DFT results

Zr3Rh2CuAl3 in P-62m; DFT (r2SCAN); K0 151 GPa
Zr3C2N in C2/c; DFT (r2SCAN); optical reflectivity R at 450 nm 34 %; optical reflectivity R at 550 nm 28 %; optical reflectivity R at 633 nm 24 %; optical reflectivity R at 650 nm 24 %
wurtz-stannite CdLi2GeS4; hybrid DFT (HSE06); calculated energy gap 3.5 eV [measured: band gap 3.15 eV]
orthorhombic lanthanum cuprate; r2SCAN+U; mean Bader charge on lanthanum atoms 2.11 e; mean Bader charge on copper atoms 1.15 e; mean Bader charge on oxygen atoms -1.34 e
Pd2Mg4La in Cmmm; DFT (r2SCAN); optical reflectivity R at 450 nm 52 %; optical reflectivity R at 550 nm 69 %; optical reflectivity R at 633 nm 74 %; optical reflectivity R at 650 nm 75 %
InZnAu2 in P21/m; DFT (r2SCAN); density of states at the Fermi level 0.33 per eV per atom
Ba3P2S8 in R-3m; r2SCAN+rVV10; average Bader volume of Ba 26.5 Å^3; average Bader volume of P 9.5 Å^3; average Bader volume of S 28.4 Å^3
CuAsS2 in R-3; r2SCAN + SOC; valence-band spin splitting 0.00 meV; VB spin-splitting coefficient α 0.00 eV Å; spin-orbit-induced spin splitting in the conduction band 0.00 meV; linear spin-splitting coefficient of the conduction band 0.00 eV Å